First-principles data

| crystal | symmetry | theory | static dielectric constant | experiment |
|---|---|---|---|---|
| Ra$_{2}$SrF$_{6}$ | Immm, orthorhombic | HSE | 8.5 | - |
| SrPbI$_{4}$ | Pmc2$_{1}$, orthorhombic | r2SCAN+rVV10 | 23.9 | - |
| K$_{2}$ZnTe$_{2}$ | Ibam, orthorhombic | r2SCAN+rVV10 | 7.9 | - |
| ordered K$_{0.5}$Li$_{0.5}$BeF$_{3}$ | P1, triclinic | r2SCAN+rVV10 | 4.8 | - |
| NaAuTe | Pnma | r2SCAN+rVV10 | 13.2 | - |
| Ba(BF$_{4}$)$_{2}$ | C2/m, monoclinic | r2SCAN+rVV10 | 6.3 | - |
| SrSiF$_{6}$ | R$\bar{3}$, rhombohedral | r²SCAN | 5.3 | - |
| Sc(CN$_{2}$)F | P4/mbm, tetragonal | HSE | 10.2 | - |
| LiAsO$_{2}$ | P2$_{1}$, monoclinic | r²SCAN | 6.9 | - |
| KNa(N3)2 | P4/mcc | r²SCAN | 7.1 | - |
| LuB$_{3}$O$_{6}$ | Ibam, orthorhombic | r2SCAN+rVV10 | 8.1 | - |
| quartz-type GeO$_{2}$ | - | r²SCAN | 5.9 | GeO2 (P42/mnm): static permittivity 14.5 (single crystal, in the basal plane, infrared reflectance) |
| CsBaI$_{3}$ | P4/nmm, tetragonal | r2SCAN+rVV10 | 7.9 | - |
| Ag$_{2}$IF·H$_{2}$O | P2$_{1}$, monoclinic | r2SCAN+rVV10 | 8.7 | - |
| SnS | P6$_{3}$mc, hexagonal | r2SCAN+rVV10 | 19.8 | SnS (orthorhombic, distorted NaCl, Pnma): static permittivity 32 |
| YPaO4 | I41/amd | r²SCAN | 22.2 | - |